r2SCAN+U+rVV10 run on monoclinic Fe1 I6 Mn1 in C2/m finished: volume = 35.7 Å³ per atom
r2SCAN+rVV10 run on RaIF in P4/nmm finished: volume = 30.5 Å³ per atom
r2SCAN run on rhombohedral Ce1 N2 Pa1 in R-3m finished: volume = 15.8 Å³ per atom
r2SCAN run on Ca2Au3Sn in Pmm2 finished: volume = 23.3 Å³ per atom
r2SCAN+U run on trigonal Cr2 Ga4 O9 in P-3c1 finished: volume = 9.7 Å³ per atom
r2SCAN run on cubic Pd1 Ru1 Sc1 Zr1 in F-43m finished: volume = 17.5 Å³ per atom
r2SCAN+rVV10 run on monoclinic Cl8 Np1 Pb2 in C2/m finished: volume = 29.4 Å³ per atom
r2SCAN+rVV10 run on triclinic Bi3 In4 Mg2 in P-1 finished: volume = 27.8 Å³ per atom
r2SCAN+rVV10 run on monoclinic Cl5 Er1 Li1 Rb1 in C2/c finished: volume = 28.7 Å³ per atom
r2SCAN+rVV10 run on triclinic C12H19N3O2 in P-1 finished: volume = 8.1 Å³ per atom
r2SCAN run on tetragonal Al1 F1 O3 Sr2 in P4/nmm finished: volume = 13.1 Å³ per atom
r2SCAN run on rhombohedral Dy6 O12 Sb1 in R-3 finished: volume = 13.5 Å³ per atom
r2SCAN run on triclinic SrC2O4·H2O in P-1 finished: volume = 12.3 Å³ per atom; vs measured: volume = 12.10 Å³/atom (300 K, diffraction)
r2SCAN run on triclinic Li3 Mn1 Se6 Ti2 in P-1 finished: volume = 19.3 Å³ per atom
r2SCAN run on orthorhombic Cu1 S4 Sn2 Tl1 in Cmcm finished: volume = 22.9 Å³ per atom
r2SCAN run on tetragonal Bi1 Sb1 Zr4 in I4mm finished: volume = 23.3 Å³ per atom
r2SCAN run on orthorhombic Au5 Bi1 Pd6 in Immm finished: volume = 16.8 Å³ per atom
r2SCAN run on monoclinic Ba2 Ca5 Sr2 in C2/m finished: volume = 51.1 Å³ per atom
r2SCAN run on monoclinic C3 In3 Nb2 Ta4 in C2/c finished: volume = 15.6 Å³ per atom
r2SCAN run on Tl3Cu2O4 in C2/c finished: volume = 17.4 Å³ per atom
r2SCAN+U run on monoclinic Bi1 Co1 O5 Pa1 in C2/c finished: volume = 15.4 Å³ per atom
r2SCAN run on hexagonal B1 Ca1 Pd2 in P6_222 finished: volume = 16.2 Å³ per atom
r2SCAN+rVV10 run on monoclinic Br9 K2 Nb3 in C2/m finished: volume = 28.9 Å³ per atom
r2SCAN run on orthorhombic Al10 Gd1 Ru2 in Cmcm finished: volume = 16.1 Å³ per atom